Q: What does r²SCAN give for CaI2 [Pnnm]?
A: The mean atomic volume is 41.9 Å^3/atom.

Task: estimate the LDA result for beta-InSe [P63/mmc].
Answer: mean atomic volume 28.4 Å^3/atom

Task: estimate the PBE+D3(BJ) result for NbWMo2S8 [P-6m2].
Answer: mean atomic volume 17.6 Å^3/atom

Q: What does MACE-MPA-0 (machine-learned potential) give for Co3Al [Pm-3m]?
A: The mean atomic volume is 11.3 Å^3/atom.

Task: estimate the PBEsol result for orthorhombic Nb2WRuN3 [Imm2].
Answer: mean atomic volume 11.1 Å^3/atom

Q: What does PBEsol give for tetragonal GeO2 [I41/amd]?
A: The mean atomic volume is 20.8 Å^3/atom.
Experiment gives GeO2 (P42/mnm) a volume of 9.20 Å³/atom (diffraction).

Q: What does PBEsol give for tetragonal Zr2In2CN3 [P4/mmm]?
A: The mean atomic volume is 12.6 Å^3/atom.

Task: estimate the rev-vdW-DF2 result for orthorhombic SnSe [Pnma].
Answer: mean atomic volume 27.2 Å^3/atom
In experiments on SnSe (Fm-3m), the volume is 27.27 Å³/atom (diffraction).

Q: What does PBE give for triclinic LaMnFeIr2As12 [P-1]?
A: The mean atomic volume is 18.1 Å^3/atom.

Task: estimate the PBEsol result for hexagonal CaAgP [P-62m].
Answer: mean atomic volume 19.1 Å^3/atom
In experiments on CaAgP (P-62m), the volume is 19.93 Å³/atom (diffraction).

Task: estimate the WC result for monoclinic Mg2In4SbAs [Cc].
Answer: mean atomic volume 25.0 Å^3/atom

Q: What does r²SCAN give for CaZnF4 [I41/a]?
A: The mean atomic volume is 12.7 Å^3/atom.
In experiments on it, the volume is 13.00 Å³/atom (diffraction).